DFT results

- yttrium orthocobaltite (space group R3c): DFT-PBE enthalpy of formation -2.26 eV per atom
- delta′-niobium(III) nitride (space group P63/mmc), (0001) in-plane biaxial strain of +0.8%: TPSS density of states N(E) averaged over approximately EF ± 0.2 eV 0.197 states/eV per atom, average band velocity magnitude at EF 4.780 10⁵ m/s
- PbCdTe2 (space group P3m1): PET-OMAD-S (machine-learned potential) cell volume per atom 39.7 Å³/atom
- 1T-hafnium(IV) selenide: GW (G0W0@LDA) calculated lowest direct band-gap energy E_dir 2.010 eV [lab value: smallest direct gap = 2.02 eV (1T, reflectivity)]
- RbTi2PCl6 (space group P4/mmm), at the lattice parameters of RbZr2PCl6: DFT (LDA) net spin moment 0.29 μ_B/atom
- In2GaSb3 (space group Imm2), -0.8% uniaxial strain along [010]: DFT-PBE cell volume per atom 34.6 Å³/atom
- Al2InGaTeSe3, two-dimensional (2D) nanosheet, -2% equibiaxial in-plane strain: DFT (LDA) mean NN distance 2.455 Å, thickness between the outermost atoms 5.180 Å, min. Ga–1NN distance 2.478 Å, largest Ga–ligand distance in the first coordination shell 2.618 Å
- GaAlNP (space group P3m1), +3% uniaxial strain along [0001]: PET-OMat-S (machine-learned potential) cell volume per atom 15.7 Å³/atom